{"formula": "cubic SbRb3", "sg": "Fm-3m", "xc": "r2SCAN meta-GGA", "formation energy from the elements [eV atom⁻¹]": -0.50}
{"formula": "CoAl3", "sg": "P4/mmm", "xc": "r2SCAN meta-GGA", "electronic density of states near the Fermi level (within about 0.2 eV) [states/eV per atom]": 0.396, "average electron speed at the Fermi level [10⁵ m/s]": 6.269}
{"formula": "ScIn2Al3N6", "sg": "P3m1, No. 156", "xc": "vdW-DF-C09", "hole effective mass (harmonic mean over directions) [m₀]": 0.589}
{"formula": "trigonal Se", "sg": "P3221", "case": "-1% biaxial strain in the (0001) plane", "measured": "unstrained Se (P3221): volume = 27.10 Å³/atom (diffraction)", "xc": "PBE+D3(BJ)", "volume [Å3/atom]": 24.1}